1. Ac2O2BrCl (space group P4mm), S substituting for Cl, 1 in 4: r²SCANh+D4 calculated max. energy gap near EF 3.418 eV, calculated energy gap between occupied and unoccupied states 1.558 eV, total spin moment per cell 1 μB, highest spin moment of any atom 0.728 μB
2. Ge7S2SeTe4 (space group Cm), neutral vacancy on the germanium sublattice (site 3 of 7), supercell of 42 atoms: PBE calculated max. energy gap near EF 0.522 eV, calculated energy gap between occupied and unoccupied states 0.000 eV
3. CdInAlO4 (space group Cm), neutral aluminum antisite on the indium site, -1.6% biaxial strain in the (11-20) plane of the ordered structure, 28-atom supercell: HSE06 calculated max. energy gap near EF 2.519 eV, calculated energy gap between occupied and unoccupied states 2.519 eV
4. SnGeBi4Te8 (space group P-1), Br substituting for Te (site 2 of 4), 1 in 16: vdW-DF-C09 calculated max. energy gap near EF 0.562 eV, calculated energy gap between occupied and unoccupied states 0.000 eV
5. TiSnS4 (space group P-3m1), Cl substituting for S (next to 3 Ti), 1 in 16: PBE0 calculated max. energy gap near EF 0.997 eV, calculated energy gap between occupied and unoccupied states 0.000 eV
6. Li2TaNbO6 (space group R3): HSE03 calculated max. energy gap near EF 4.797 eV, calculated energy gap between occupied and unoccupied states 4.797 eV
7. beta-K2CO3, substitutional boron impurity at the carbon site, x_B = 8.33%: HSEsol calculated max. energy gap near EF 4.103 eV, calculated energy gap between occupied and unoccupied states 1.563 eV, total spin moment per cell 1 μB, highest spin moment of any atom 0.230 μB
8. Pb3S2Se (space group P-1), neutral S vacancy (site 1 of 3), 36-atom cell: HSE06 calculated max. energy gap near EF 0.489 eV, calculated energy gap between occupied and unoccupied states 0.489 eV
9. wadsleyite (Mg2SiO4) (space group Imma): HSE06@PBE calculated max. energy gap near EF 6.612 eV, calculated energy gap between occupied and unoccupied states 6.612 eV; vs experiment: Mg2SiO4 (forsterite, Pnma): band gap = 8.8 eV
10. Y2GaAlO6 (space group R3): PBE calculated max. energy gap near EF 4.503 eV, calculated energy gap between occupied and unoccupied states 4.503 eV
11. NbBr4 (space group C2/m): LDA calculated max. energy gap near EF 0.723 eV, calculated energy gap between occupied and unoccupied states 0.723 eV
12. MoSSe (space group P-6m2): PBE0 calculated max. energy gap near EF 1.695 eV, calculated energy gap between occupied and unoccupied states 1.695 eV; vs experiment: MoSSe (P3m1): optical gap = 1.78 eV (film, 1 layer, 0 K, photoluminescence of the neutral exciton)
13. cubic La2O3 (space group Ia-3), Zr substituting for La (site 2 of 2), 1 in 16: LDA calculated max. energy gap near EF 3.205 eV, calculated energy gap between occupied and unoccupied states 0.000 eV; vs experiment: La2O3 (C-form, Ia-3): optical gap = 5.6 eV (film, onset of strong absorption, UV absorption edge)
14. SnGeSi4 (space group P21), neutral Ge-on-Si antisite (next to 2 Ge and 2 Sn), 24-atom cell: HSE06@PBE calculated max. energy gap near EF 0.965 eV, calculated energy gap between occupied and unoccupied states 0.965 eV
15. cubic perovskite KTaO3, neutral potassium interstitial, supercell of 40 atoms: PBE calculated max. energy gap near EF 1.962 eV, calculated energy gap between occupied and unoccupied states 0.000 eV; vs experiment: undoped KTaO3 (Pm-3m): band gap = 3.5 eV (powder, diffuse reflectance)
16. CsRbSnI6 (space group F-43m), Te substituting for I, 16.7% Te: HSE06+D3(BJ) (remark: doubtful: the moment doesn't fit the electron count, so bands are partly filled on this k-mesh) calculated max. energy gap near EF 1.824 eV, calculated energy gap between occupied and unoccupied states 0.000 eV, total spin moment per cell 1.25 μB, highest spin moment of any atom 0.599 μB
17. MgCdZnO3 (space group Imm2): PBEsol calculated max. energy gap near EF 0.675 eV, calculated energy gap between occupied and unoccupied states 0.675 eV
18. Ga4TeSe3 (space group P3m1): PBE+D3 calculated max. energy gap near EF 0.398 eV, calculated energy gap between occupied and unoccupied states 0.398 eV
19. PbFCl (space group Pmmn), neutral F interstitial, under -2% of biaxial strain in the (100) plane, 24-atom cell: PBEsol calculated max. energy gap near EF 2.747 eV, calculated energy gap between occupied and unoccupied states 0.200 eV; vs experiment: undoped PbFCl (P4/nmm): band gap = 5.2 eV (single crystal, reflection spectroscopy)
20. SiO2 (space group I-4m2), Bi substituting for Si (site 2 of 2), 20% Bi: HSE06 calculated max. energy gap near EF 3.908 eV, calculated energy gap between occupied and unoccupied states 1.527 eV, total spin moment per cell 1 μB, highest spin moment of any atom 0.208 μB; vs experiment: undoped SiO2 (phase not stated): band gap = 8.8 eV
21. Li2VO2 (space group C2/m): PBE calculated max. energy gap near EF 0.892 eV, calculated energy gap between occupied and unoccupied states 0.892 eV
22. Y2ScAlN4 (space group P2/m), neutral Al-on-Y antisite (site 2 of 2), 32-atom cell: PBE0 calculated max. energy gap near EF 2.269 eV, calculated energy gap between occupied and unoccupied states 2.269 eV
23. ScIn3O6 (space group R3), substitutional lanthanum impurity at the indium site (site 1 of 3), 1/9 substitution: PBEsol calculated max. energy gap near EF 1.859 eV, calculated energy gap between occupied and unoccupied states 1.859 eV
24. In4GaP5 (space group Imm2), substitutional selenium impurity at the phosphorus site (next to 4 In), x_Se = 10%: LDA calculated max. energy gap near EF 0.282 eV, calculated energy gap between occupied and unoccupied states 0.000 eV; vs experiment: undoped Ga0.2In0.8P (alloy, F-43m): band gap = 1.54 eV (single crystal, 300 K, direct, absorption)